Calculated properties

| crystal | symmetry | case | method | remark | result | experimental value |
|---|---|---|---|---|---|---|
| monoclinic GdOSi | C2/m | - | SevenNet-0 (machine-learned potential) | - | compression modulus 75 GPa | - |
| trigonal BaGeO8V2 | P-3m1 | - | DFT (PBEsol) | doubtful | electron effective mass 2.23 mₑ | - |
| monoclinic CrHf2Si2 | C2/m | FM ordering | vdW-DF | - | DOS within ~0.4 eV of EF 0.652 states/eV per atom; degree of spin polarisation around EF 5.65 %; maximum local spin moment 1.134 Bohr magnetons | - |
| monoclinic ordered AlP0.25As0.25Sb0.5 | Cm | ε_[001] = +1.5%, uniaxial | HSE06 hybrid DFT | - | calculated minimum direct band gap 1.650 eV; direction-averaged hole mass mh (harmonic mean) 0.246 mₑ; strain energy 1.760 meV per atom; stress along the uniaxial loading direction (positive for tension) 1.561 GPa | - |
| Re2MoTe6 | C2/m | - | DFT-LDA | doubtful: it includes the strain energy of another functional's geometry | enthalpy of formation 0.0 eV per atom | - |
| trigonal ordered Mg0.5Zn0.5MoN2 | P-3m1 | - | DFT (PBEsol) | - | calculated electronic band gap 0.6 eV | - |
| monoclinic C2I4O2Pt2 | C2/c | - | HSE06+D3 | - | calculated minimum direct band gap 2.754 eV | - |
| monoclinic C5H5Cl3Hf | P21/m | at 1.5 GPa | MVS | - | calculated minimum direct band gap 4.538 eV | - |
| monoclinic Ge2Li2Se3 | C2/m | - | HSE06 hybrid DFT | - | calculated minimum direct band gap 1.550 eV; median photon energy of the optical transitions 3.751 eV | - |
| rhombohedral Ac2H4S | R-3m | - | SevenNet-0 (machine-learned potential) | - | lowest optical phonon frequency at Γ (imaginary shown as negative) 55.15 cm^-1 | - |
| triclinic GaO4Ta | P1 | - | GW (G₀W₀@r2SCAN) | - | calculated electronic band gap 4.9 eV | GaO4Ta (P2/c): band gap 4.61 eV (powder, diffuse reflectance) |
| C10H4N2S2 | P21/c | - | r2SCAN+D3(BJ) | - | calculated electronic band gap 2.0 eV | - |
| orthorhombic Ba2Bi2Zn | Ibam | - | HSE06 hybrid DFT | - | calculated electronic band gap 0.6 eV | - |
| trigonal IO6PtRb | P-31c | - | OFR2 | doubtful: it includes the strain energy of another functional's geometry | total energy with respect to the P312-ordered phase 0.039 meV per atom | - |
| monoclinic NiPd2Rh7 | C2 | - | HISS | - | DOS within ~0.2 eV of EF 0.394 states/eV per atom; degree of spin polarisation around EF -63.05 %; maximum local spin moment 1.592 Bohr magnetons | - |
| hexagonal Ge6Ni6Ti | P6/mmm | - | DFT (PBEsol) | - | lowest optical phonon frequency at Γ (imaginary shown as negative) -44.57 cm^-1 | - |
| Hf2ReS3Se3 | Cm | - | r2SCAN+D3(BJ)-ATM | - | DOS within ~0.2 eV of EF 0.169 states/eV per atom | - |
| trigonal Pd3S8V2 | P-3m1 | - | r2SCAN+D3(BJ) | - | lattice constant a 7.223 angstrom; c-axis length 6.362 angstrom; density ρ 3.914 g cm⁻³; average nearest-neighbor distance 2.180 angstrom | - |
| NaCl-type NpS | - | +0.8% equibiaxial strain in (001) | SevenNet-0 (machine-learned potential) | without LO-TO splitting | top zone-centre optical mode 210 cm^-1 | - |
| cubic ordered Sc3Mg0.5Zn0.5O | Fm-3m | -0.8% equibiaxial strain in (110) | r2SCAN+D3(BJ) | - | atomic volume 17 Å^3/atom | - |
| orthorhombic CdSZr3 | Cmcm | - | HSE06 hybrid DFT | - | atomic volume 21 Å^3/atom | - |
| monoclinic ordered Cs0.5Rb0.5O | C2 | C2-type order, 62% pairs of dissimilar atoms | r2SCAN meta-GGA | - | electron effective mass 1.09 mₑ | - |
| tetragonal PbSe3SnZn | I4mm | at 4 GPa | HSE06 hybrid DFT | - | atomic volume 24 Å^3/atom | - |
| triclinic O11Sc2Si4 | P-1 | at 6 GPa | r2SCAN+rVV10 | - | direction-averaged hole mass mh (harmonic mean) 2.341 mₑ | - |